{"formula": "potassium fluoride (KF)", "sg": "Fm-3m", "xc": "DFT (PBEsol)", "E_form [eV/atom]": -2.72, "experiment": "formation enthalpy -568.7 kJ/mol (298 K, thermochemical table)"}
{"formula": "ordered Ga0.5Al0.5Sb", "sg": "R3m", "case": "Al_Ga^{0}, 28-atom cell, from the pure elements", "xc": "DFT (PBE)", "remark": "doubtful", "ΔEf [eV]": -0.02}